DFT results

formula & symmetry & system & experiment & functional & result \\
\hline
MgCu2SiSe4 & I-42m & - & MgCu2SiSe4 (Pmn21): volume 21.98 Å³/atom (293 K, diffraction) & r2SCAN0 & volume 21.8 Å³/atom \\
V3Zn & Pm-3m & - & - & DFT-r2SCAN & density of states within about 0.2 eV of the Fermi level 0.796 states/eV per atom; mean Fermi velocity 3.238 10⁵ m/s; spin polarisation near the Fermi level -9.95 %; largest spin moment on one atom 0.494 μB \\
Ta5MoSi4 & P4/m & - & - & optPBE-vdW & density of states within about 0.2 eV of the Fermi level 0.586 states/eV per atom \\
TiMoTaO6 & P-31c & +3% uniaxial strain along [11-20] & - & DFT-HSE06 & largest spin moment on one atom 2.515 μB \\
Ti2CN & P-3m1 & ordering with P-3m1 symmetry, 33% of pairs unlike & - & DFT-PBEsol & density of states within about 0.4 eV of the Fermi level 0.334 states/eV per atom \\
copper thallium sulfide CuTlS2 & P-4m2 & - & - & DFT-PBEsol & elastic constant C44 30.28 GPa; Poisson's ratio (Hill average) 0.352; longitudinal speed of sound in a polycrystal 3.905 km/s; transverse speed of sound in a polycrystal 1.868 km/s; elastic Debye temperature 223.9 K \\
scandium manganese germanide ScMnGe & P-62m & - & - & DFT-PBEsol & bulk modulus 122 GPa \\
MnCrP2 & P63/mmc & - & - & DFT-HSE06 & density of states within about 0.2 eV of the Fermi level 0.335 states/eV per atom; spin polarisation near the Fermi level 90.03 %; largest spin moment on one atom 4.101 μB \\